DFT results

Compound, Space group, System, Theory, Remark, Result, lab value
SnC, P6₃mc, under uniaxial strain of +1.5% in the [1-100] direction, PBEsol, -, "hole mass (harmonic mean over directions) 0.205 m_e; energy relative to the unstrained cell 2.447 meV/atom; uniaxial stress, positive in tension 3.504 GPa", -
AgP₂SbSe₆, C2, -, LDA, -, hole mass (harmonic mean over directions) 0.621 m_e, -
Cs₂AlGaS₄, C2, under biaxial strain of -1.2% in the (001) plane, rev-vdW-DF2, -, "hole mass (harmonic mean over directions) 1.988 m_e; energy relative to the unstrained cell 0.979 meV/atom; mean in-plane stress, positive in tension -0.433 GPa", -
Y2O3, R-3c, -0.8% biaxial strain in the (11-20) plane, WC, doubtful, hole mass (harmonic mean over directions) 1.814 m_e, -
BaAl₂HfO₆, Imm2, -, LDA, -, hole mass (harmonic mean over directions) 1.305 m_e, -
Cd₇S₃Se₂Te₂, Imm2, under biaxial strain of +0.5% in the (010) plane, PBE+D3(BJ), -, hole mass (harmonic mean over directions) 0.399 m_e, -
AlBP₂, P3m1, under biaxial strain of -2% in the (0001) plane, PBE, -, hole mass (harmonic mean over directions) 0.436 m_e, -
Sc₄HfZrO₁₀, Amm2, "(001) plane strained biaxially by -1.5%, remaining dimensions unchanged", PBEsol, doubtful: the differences between the cells may be largely numerical noise or rounding, hole mass (harmonic mean over directions) 1.532 m_e, -
moschelite (HgI), -, external pressure of 2 GPa, GLLB-SC, -, hole mass (harmonic mean over directions) 0.419 m_e, -
Sr₂AlNbO₆, P4/mmm, lattice fixed to that of Sr₂ScNbO₆, LDA, -, hole mass (harmonic mean over directions) 1.348 m_e, -
GeSi₃, Pmn2₁, under biaxial strain of +1.5% in the (001) plane, PBE, doubtful: the gap is so narrow that the bands may be inverted, hole mass (harmonic mean over directions) 0.177 m_e, -
Hf₂ZrS₆, C2/m, -, GLLB-SC, -, hole mass (harmonic mean over directions) 0.723 m_e, -
tetragonal PbTiO₃, -, under uniaxial strain of +1.6% in the [110] direction, TPSS, -, hole mass (harmonic mean over directions) 0.472 m_e, -
Mo₂SSe₂Te, P3m1, under biaxial strain of -0.75% in the (0001) plane, LDA, -, hole mass (harmonic mean over directions) 1.092 m_e, -
LiLa₂RuO₆, P2₁/c, under biaxial strain of -1.5% in the (010) plane, TPSS, -, hole mass (harmonic mean over directions) 2.226 m_e; largest spin moment on one atom 1.914 μB, "unstrained LiLa2RuO6 (P21/c): ordered moment = 2.2 μB (for Ru, give or take 0.2, by neutron diffraction)"
Ca2AuN, Fm-3m, -, r2SCAN, -, hole mass (harmonic mean over directions) 0.255 m_e, -
GeSiO₄, Cmmm, external pressure of 3 GPa, r2SCAN, -, hole mass (harmonic mean over directions) 1.276 m_e, -
Mg₂GeSiN₄, Pc, shear strain of +1.5% between the [100] and [010] directions, PBEsol, -, hole mass (harmonic mean over directions) 1.653 m_e; energy relative to the unstrained cell 0.605 meV/atom; shear stress 1.151 GPa, -
MgZn₅O₆, Cm, under uniaxial strain of +3.6% in the [001] direction, PBE, -, "hole mass (harmonic mean over directions) 0.560 m_e; energy relative to the unstrained cell 5.267 meV/atom; uniaxial stress, positive in tension 4.035 GPa", -
Ta₃NbO₁₀, Amm2, under biaxial strain of -3.6% in the (001) plane, WC, doubtful, hole mass (harmonic mean over directions) 2.018 m_e, -
SnGe₂SiO₈, C2/m, -, PBEsol+D3, -, hole mass (harmonic mean over directions) 1.356 m_e, -
Mg3GaAlO6, R3m, +0.5% uniaxial strain along [0001], r2SCAN+rVV10, doubtful, hole mass (harmonic mean over directions) 3.059 m_e, -
WSSe, -, two-dimensional crystal, PBEsol, -, hole mass (harmonic mean over directions) 0.459 m_e, -
ZrHfPtSe₆, R3, -, mBJ, -, hole mass (harmonic mean over directions) 0.383 m_e, -